ZrSi2O6 in C2/c
functional: DFT (r2SCAN)
volume: 13.3 Å³ per atom

BiInO₄ in P2₁/c
functional: DFT (r2SCAN)
volume: 13.4 Å³ per atom

CaSc2O4 in Pnma
functional: r2SCAN0
volume: 11.6 Å³ per atom
lab value: volume 11.80 Å³/atom (diffraction)

SnO₂ in Fdd2
functional: DFT (r2SCAN)
volume: 21.6 Å³ per atom
lab value: SnO2 (P42/mnm): volume 11.92 Å³/atom (diffraction)

ZrTi2Bi in P42/mmc
functional: r2SCAN+rVV10
volume: 20.1 Å³ per atom

Ca₃Ac₂Sn₄ in P2₁/c
functional: DFT (r2SCAN)
volume: 32.8 Å³ per atom

La2HfO5 in Pnma
functional: hybrid DFT (HSE06)
volume: 15.5 Å³ per atom

ScInO₃ in R-3
functional: hybrid DFT (HSE06)
volume: 12.2 Å³ per atom